Calculated properties

When BaSr4O5 in R-3m is calculated with HSE06, the theoretical E_g^dir is 4.22 eV.
We ran HSE06 on N-Nb2O5 in C2/m and found that its theoretical E_g^dir is 3.61 eV, its D_calc is 4.51 g/cm^3 and its energy above the lowest-energy combination of other phases is -76 meV/atom. Measurements on Nb2O5 (orthorhombic, Pbam) find a band gap of 3.5 eV. Measurements on Nb2O5 (phase not stated) find a density of 4.47 g/cm³ (theoretical (fully dense)).
When Li8SiO6 in P63cm is calculated with HSE06, the theoretical E_g^dir is 6.49 eV, the D_calc is 2.24 g/cm^3 and the energy above the lowest-energy combination of other phases is -8 meV/atom.
When coesite (SiO2) is calculated with HSE06, the theoretical E_g^dir is 7.99 eV. In experiments on SiO2 (P42/mnm), the optical gap is 8.75 eV (single crystal, 290 K, optical absorption threshold).
When arsenopyrite-type RuSbTe in P21/c is calculated with HSE06, the theoretical E_g^dir is 1.58 eV. Experimentally, it has a band gap of 0.5 eV (thermal gap, from data above 500 K, resistivity vs temperature).
We ran HSE06 on LiGaTeS in I212121 and found that its theoretical E_g^dir is 3.01 eV.
When BiSc(PO4)2 in I-4m2 is calculated with HSE06, the theoretical E_g^dir is 4.87 eV, the theoretical electronic band gap E_g with SOC included is 4.77 eV, the D_calc is 5.18 g/cm^3 and the energy above the lowest-energy combination of other phases is 67 meV/atom.
We ran HSE06+D3 on LaCuOS in P4/nmm and found that its theoretical E_g^dir is 2.88 eV, its D_calc is 6.47 g/cm^3 and its energy above the lowest-energy combination of other phases is -64 meV/atom. Experimentally, it has a band gap of 3.1 eV and a density of 6.14 g/cm³ (measured density).